First-principles data

| formula | space group | system | method | result | measured |
|---|---|---|---|---|---|
| BaSrZr2O6 | I-42m | - | DFT-PBEsol | theoretical band gap 3.52 eV | - |
| In₂AlAsSb₂ | Imm2, no. 44 | biaxially strained by +2.4% in the (100) plane | PET-OMAD-S+D3(BJ) (machine-learned potential) | energy relative to the unstrained cell 9.791 meV/atom; mean in-plane stress, positive in tension 2.202 GPa | - |
| NaLuS2 | R-3m | - | DFT-PBEsol | volume 21.2 Å³/atom | volume = 21.49 Å³/atom (293 K, diffraction) |
| Si₂CSn | Pmm2, no. 25 | at 2.5 GPa | PET-OMat-S (machine-learned potential) | volume 17.4 Å³/atom | - |